DFT results

Crystal & Symmetry & Case & Functional & Result & experiment \\
\hline
trigonal GeI2 & P-3m1 & sheet, 2-layer & r2SCAN+rVV10 & cleaving energy 0.21 J m-2 & - \\
tetragonal Rb & I4/mmm & - & GGA-PBEsol & cell volume per atom 86.5 Å3/atom & Rb (Im-3m): volume = 88.56 Å³/atom (90 K, diffraction) \\
D019 MoCo3 & P63/mmc & - & WC & magnetization M 0.19 Bohr magnetons per atom & - \\
rhombohedral Sc2Zr3Zn2 & R3m & (11-20) face, t_film = 7.2 Å & r²SCAN & electron work function 3.85 eV & - \\